Simulation summary

Sr2MnGe2O7 in P-421m by r2SCAN+rVV10 => largest atomic spin magnetic moment 4.197 μB [experiment: ordered moment = 3.99 μB (for Mn, 2.5 K, neutron powder diffraction)]
Ba2 Co1 Cu2 O2 S2 in I4/mmm, neutral Cu monovacancy (VCu), 36 atoms/cell by vdW-DF2 => electronic DOS in a window of about ±0.4 eV centered on the Fermi energy 0.575 states/eV per atom, total spin magnetic moment of the cell 9.423 μB, largest atomic spin magnetic moment 1.968 μB
Ag8 Al4 Y1 in C2/m, Tl replacing Al (TlAl), 1/8 substitution by DFT (r2SCAN) => electronic DOS in a window of about ±0.4 eV centered on the Fermi energy 0.319 states/eV per atom
Au5 Bi1 Cu1 in P4/mmm by vdW-DF2 => electronic DOS in a window of about ±0.4 eV centered on the Fermi energy 0.348 states/eV per atom
As1 Pd5 V1 in P4/mmm, P replacing As (P_As), 1/4 substitution by HSE03 (remark: doubtful: the cells may be in different spin or electronic states, so their differences needn't come from the stated change) => electronic DOS in a window of about ±0.4 eV centered on the Fermi energy 0.296 states/eV per atom, spin polarization near the Fermi level 40.22 %, total spin magnetic moment of the cell 8.81 μB, largest atomic spin magnetic moment 2.188 μB
Cu1 K1 Te1(11-20) surface in P-6m2, 15.4 Å slab by DFT (r2SCAN) => surface energy per unit area 0.4 J/m2
Ge1 O8 Si1 Zr2 in C2 by DFT (r2SCAN) (remark: doubtful: it includes the strain energy of another functional's geometry) => ΔHf -2.9 eV per atom
A15 Nb3Sn in Pm-3n, Cd replacing Nb (CdNb), 1/24 substitution by DFT (r2SCAN) => electronic DOS in a window of about ±0.4 eV centered on the Fermi energy 0.877 states/eV per atom
Ge3 Si2 Sn1 in C2221 by PET-OMat-S (machine-learned potential) => average volume per atom 24 Å3/atom
Pt4B in R-3m, (0001) surface, 21.0 Å film by vdW-DF3-opt2 => electronic DOS in a window of about ±0.2 eV centered on the Fermi energy 0.720 states/eV per atom
CaZrFe4Si4 in P4/mmm, Zn substituting for Si (5-fold site), 1 in 16 by DFT (PBEsol) => electronic DOS in a window of about ±0.4 eV centered on the Fermi energy 0.936 states/eV per atom
SrCuInS3 in Cmcm by hybrid DFT (HSE06) => calculated max. energy gap near EF 1.606 eV, calculated electronic gap between occupied and empty levels 1.606 eV
Bi3 Zr4 in I-43d, Sb replacing Bi (SbBi), 1/12 substitution by hybrid DFT (HSE06) => energy of substitution -0.9 eV
AgHS in Aem2, sheet, 2 layers by rev-vdW-DF2 => electron effective mass m* 0.48 m_e
Cl2 O5 Sb4 in P21/c, Te replacing Cl (TeCl), 1/8 substitution by TASK => total spin magnetic moment of the cell 1.022 μB, largest atomic spin magnetic moment 0.358 μB
Ni3 Pt1 Si4 Y2 in P-4m2, neutral Y monovacancy (VY), 30 atoms/cell by HISS => electronic DOS in a window of about ±0.4 eV centered on the Fermi energy 0.357 states/eV per atom
L12 TaRh3 in Pm-3m, Ru substituting for Ta, 1 in 8 by optB88-vdW => electronic DOS in a window of about ±0.4 eV centered on the Fermi energy 0.746 states/eV per atom
Ti2Co2Ni2GaAl in P-4m2, neutral Al vacancy, 32-atom cell, from the pure elements by DFT (PBEsol) => formation energy E_f 3.5 eV
O4 Pb3 in Pbam, Zn replacing Pb (ZnPb) (site 2 of 2), 1/12 substitution by rev-vdW-DF2 => energy of substitution 0.4 eV
Al1 La3 O1 in Cmcm by DFT (r2SCAN) => electronic DOS in a window of about ±0.4 eV centered on the Fermi energy 0.827 states/eV per atom
Fe1 Mn4 Ni4 Pt1(110) surface in P4/m, 4.7 Å slab by PBEsol+SOC => total magnetic moment per atom 2.2 μB/atom
BeZn3Te4 in P3m1, Al substituting for Be, 1 in 4 by hybrid DFT (HSE06) => calculated max. energy gap near EF 1.390 eV, calculated electronic gap between occupied and empty levels 0.000 eV
CsK4CuBi2 in R-3m by PET-OMat-S (machine-learned potential) => C44 2.09 GPa, max. Γ phonon freq. (computed cell) 194.3 cm-1, E_mix (ref. Cs5CuBi2 and K5CuBi2, both R-3m) -1.247 meV per atom, Poisson's ratio from the Hill-averaged bulk and shear moduli 0.330, aggregate compressional wave velocity VP 2.167 km/s, speed of sound (shear waves, polycrystal) 1.092 km/s
Co2 Ge1 La2 Pb3 Si2 in C2 by MACE-MPA-0 (machine-learned potential) => speed of sound (shear waves, polycrystal) 1.694 km/s, Debye temperature (elastic) 200.8 K
MoWCrPdN in Pmmm by SCAN (remark: doubtful: it includes the strain energy of another functional's geometry) => E_mix (ref. Mo2CrPdN and W2CrPdN, both P4/mmm) 31.46 meV per atom
Al4 Co2 Ni1 Rh1 in R-3m by MACE-MPA-0 (machine-learned potential) => bulk elastic modulus 185 GPa
VSnSe4 in C2/m, sheet, 1 layer by DFT (r2SCAN) (remark: doubtful: it includes the strain energy of another functional's geometry) => ΔHf -0.6 eV per atom
cinnabar CdTe in P3121, As replacing Cd (AsCd), 1/12 substitution by hybrid DFT (HSE06) => calculated electronic gap between occupied and empty levels 0.000 eV
Ru2 V3 W1(010) surface in Cmmm, 12.7 Å slab by DFT (r2SCAN) => electronic DOS in a window of about ±0.2 eV centered on the Fermi energy 0.734 states/eV per atom
Co1 Ir3 La2 in R-3m by rMS-RPBEl (remark: doubtful: it includes the strain energy of another functional's geometry) => E_mix (ref. LaIr2 and LaCo2, both Fd-3m) -13.14 meV per atom
Ga1 In5 Se5 Te1 in Cm, sheet, 1L nanosheet by SCAN => calculated min. direct gap 1.668 eV
LiBrF4 in I-4, neutral F vacancy, 48-atom cell by DFT (r2SCAN) => mean outward relaxation of the nearest neighbours around the defect 0.625 Å, maximum change in position of a host atom 1.417 Å